Compound	Space group	Case	Functional	Remark	Result	experiment
monoclinic HfTiIr2Si4	Pm	-3% strain along the [010] axis, no transverse cell relaxation	SCAN	-	density of states within about 0.2 eV of the Fermi energy 0.500 states/eV per atom	-
rocksalt ScN	Fm-3m	biaxial ε_∥ = -1%, (001) plane	GGA-PBE	-	mass per unit volume 4.309 g/cm³; mean distance to the closest neighbouring atom 2.236 Å; minimum first-shell distance around N 2.236 Å; largest N–ligand distance in the first coordination shell 2.272 Å; ε_⊥ (normal to the (001) plane) 0.558 %	unstrained ScN (cubic, Fm-3m): density = 4.21 g/cm³ (theoretical (fully dense) density)
SnSi7	Pm	-0.5% biaxial strain in the (001) plane	GGA-PBEsol	-	energy relative to the unstrained structure 0.619 meV per atom; average of the two in-plane principal stresses (tension taken as positive) -0.923 GPa	-
orthorhombic Li4Mg2SiSn	Cmm2	-	MACE-MPA-0 (machine-learned potential)	-	bulk elastic modulus 40 GPa	-
tetradymite-type Sb2SeTe2	-	biaxial ε_∥ = -1.6%, (0001) plane	r2SCAN+D3(BJ)	-	energy relative to the unstrained structure 4.464 meV per atom; average of the two in-plane principal stresses (tension taken as positive) -1.444 GPa	-
InAl2P3	Imm2	on the lattice of InAl2As3	HSE06@PBE	-	computed electronic band gap 1.9 eV	-
NbWO4	Cmmm	-	PET-MAD-S 1.6 (machine-learned potential)	-	mean atomic volume 11 Å3/atom	-
tetragonal AgAuF4	I4/mcm	same cell size and shape as NaAuF4	GGA-PBE	-	mean distance to the closest neighbouring atom 2.064 Å; average of the 8 shortest interatomic distances from the Ag site 2.509 Å	-
monoclinic ScGa3O6	Cm	-	DFT-LDA	-	m_e* 0.30 m₀	-
orthorhombic LiYInP2	Pmmm	same cell size and shape as LiYAgP2	GGA-PBE	doubtful: the k-mesh, or the interpolation on it, may be too coarse	density of states within about 0.2 eV of the Fermi energy 0.340 states/eV per atom	-
delafossite PdCoO2	R-3m	ε_[1-100] = -1.5%, uniaxial	GGA-PBEsol	-	a 2.786 Å; unit-cell edge length c 17.68 Å; mass per unit volume 8.191 g/cm³; mean distance to the closest neighbouring atom 1.902 Å; minimum first-shell distance around O 1.875 Å; largest O–ligand distance in the first coordination shell 1.984 Å	unstrained PdCoO2 (3R delafossite, R-3m): a = 2.83, c = 17.73 Å (300 K)
hexagonal TiNb3C2N2	P-6m2	-	GGA-PBE	-	elastic stiffness constant C33 589.4 GPa; elastic stiffness constant C44 64.01 GPa	-